Formula, Symmetry, System, experiment, Theory, Mean atomic volume [Å³/atom]
Fe5Ni3, Cmmm, -, -, SevenNet-l3i5 (machine-learned potential), 11
monoclinic SnNa2CAsO7, "P21/m, #11", -, -, DFT-PBEsol, 15
monoclinic Cu2AuAsSe3S, "Cm, #8", -3% [001] uniaxial strain, -, PET-OMAD-S (machine-learned potential), 21
hexagonal V2Cu3Sb4, "P63/mmc, #194", -1.5% [1-100] uniaxial strain, -, DFT (r2SCAN), 18
MoTeO6, Pmn21, -, -, rev-vdW-DF2, 12
orthorhombic MoWTa2C4, "Amm2, #38", under biaxial strain of +1.5% in the (010) plane, -, DFT (r2SCAN), 11
hexagonal GaInAsI, "P-6m2, #187", -, -, rev-vdW-DF2, 35
tetragonal TiDySi, "P4/nmm, #129", -, -, DFT-PBE, 21
monoclinic Sn, "C2/m, #12", at a pressure of 0.5 GPa, "Sn (I41/amd) at ambient pressure: volume = 27.06 Å³/atom (298 K, diffraction)", DFT-PBE, 28
orthorhombic In4P3As, "Amm2, #38", -, -, DFT-PBEsol, 26
tetragonal ZnMgO2, "P-4m2, #115", under biaxial strain of +2.4% in the (100) plane, -, PET-MAD-S 1.6+D3(BJ) (machine-learned potential), 12
rhombohedral CuCsF2, "R-3m, #166", -, -, PBE+D3(BJ), 18